Simulation summary

With PBE, we obtain for boron subphosphide (B6P) in No. 166 (at 6 GPa) a volume strain εV of -2.835 %.

Calculations on MgPbO3 in R3c with PBEsol yield an electron effective mass of 0.27 m_0.

With r²SCAN, we obtain for 4H-silver (uniaxially strained by -0.75% along [1-100]) a N(E) within ~0.2 eV of EF of 0.260 states/eV per atom and a Fermi velocity averaged over the Fermi surface of 14.28 10⁵ m/s.

With r²SCAN, we obtain for In3AlP3As in No. 156 (uniaxially strained by +1.5% along [0001]) a mean atomic volume of 25.2 Å3/atom.

With PBE, we obtain for Al3SbAs2 in No. 156 a calculated Eg^dir of 0.619 eV.

Calculations on cubic tantalum carbide (at 3 GPa) with PBEsol yield a lattice constant a of 4.431 Å, a mass density of 14.73 g/cm^3, an average nearest-neighbor distance of 2.215 Å and an average distance from the Ta site to its 6 nearest neighbors of 2.215 Å. Experimentally, TaC (face-centred cubic, Fm-3m) at ambient pressure has a density of 14.4 g/cm³ (theoretical density). Experimentally, TaC (rock-salt (B1), Fm-3m) at ambient pressure has a = 4.455 Å (most probable value of several determinations).

Calculations on Al2PAs in P3m1 (+3% biaxial strain in the (0001) plane) with PBEsol yield a lowest ω_opt(Γ) (< 0 if imaginary) of 84.98 cm^-1.

Calculations on a 2D form of NbCoTe2 (+1% in-plane biaxial strain) with PBEsol yield a lowest ω_opt(Γ) (< 0 if imaginary) of 35.31 cm^-1.

With PBEsol, we obtain for LuFe4Al8 in No. 139 (at 4 GPa) a N(E) within ~0.4 eV of EF of 0.554 states/eV per atom, an electron spin polarization in an energy window around EF of -18.45 % and a largest on-site spin moment of 1.235 Bohr magnetons. Experimentally, LuFe4Al8 (I4/mmm) at ambient pressure has an ordered moment of 1.3 μB (for Fe).

Calculations on magnesium germanium arsenide (MgGeAs2) in No. 33 with PET-OMat-S+D3(BJ) (machine-learned potential) yield a lowest ω_opt(Γ) (< 0 if imaginary) of 47.45 cm^-1.

With PBEsol, we obtain for CoPt in No. 221 a mean atomic volume of 13.1 Å3/atom. Experimentally, CoPt (P4/mmm) has a volume of 13.34 Å³/atom (diffraction).

Calculations on wurtzite zinc selenide in No. 186 (biaxial ε∥ = +1%, (0001) plane) with PET-OMAD-S+D3(BJ) (machine-learned potential) yield a mean atomic volume of 22.0 Å3/atom. Measurements on unstrained ZnSe (P63mc) find a volume of 22.39 Å³/atom (diffraction).

Calculations on boron nitride (BN) in No. 194 with PBE0@PBE yield a calculated E_gap of 5.60 eV. Measurements on it find a band gap of 5.96 eV (hexagonal).

With AM05, we obtain for CaBi2SnO6 in No. 148 (biaxial ε∥ = -0.75%, (0001) plane) an energy difference ΔE with respect to the unstrained lattice of 1.317 meV atom⁻¹ and an average in-plane stress (tensile positive) of -1.632 GPa.

Calculations on GaAlSb2 in No. 12 (biaxial ε∥ = -1%, (001) plane) with r²SCAN (remark: doubtful) yield an energy difference ΔE with respect to the unstrained lattice of 1.979 meV atom⁻¹.

Calculations on KScHf2O6 in No. 38 with HSE06 yield a calculated E_gap of 5.14 eV.

With PW91, we obtain for TaW2O8 in Cmmm a mean atomic volume of 11.9 Å3/atom.

With PBE+U, we obtain for Eu2Au2Pb in No. 127 a lattice constant a of 8.350 Å and a lattice parameter c of 4.064 Å.

Calculations on BiSb3Te6 in No. 166 with PBE+D3(BJ) yield a mean atomic volume of 32.0 Å3/atom.

Calculations on AgCd2CCl in Imma (Ima2 order) with PET-OMAD-S (machine-learned potential) yield a vt (polycrystal) of 1.948 km s⁻¹ and an elastic-constant Debye temperature TD of 249.7 K.

Calculations on In3GaAl3As7 in No. 160 with MACE-MPA-0 (machine-learned potential) yield a bulk elastic modulus of 61 GPa.

Calculations on GaAlAsSb in No. 156 (at 0.5 GPa) with CHGNet 0.3.0 (machine-learned potential) yield a lowest ω_opt(Γ) (< 0 if imaginary) of 38.49 cm^-1.

Calculations on Cd2ZnTe3 in No. 119 (uniaxially strained by -3% along [001]) with PET-OMAD-S+D3(BJ) (machine-learned potential) yield a mean atomic volume of 30.7 Å3/atom.

With PBE, we obtain for HfZrSi2O8 in No. 12 a mass density of 6.011 g/cm^3, an average nearest-neighbor distance of 1.864 Å, a lattice constant a of 9.178 Å, a b of 5.956 Å, a lattice parameter c of 4.590 Å and an angle β between the conventional lattice vectors a and c of 91.74 deg.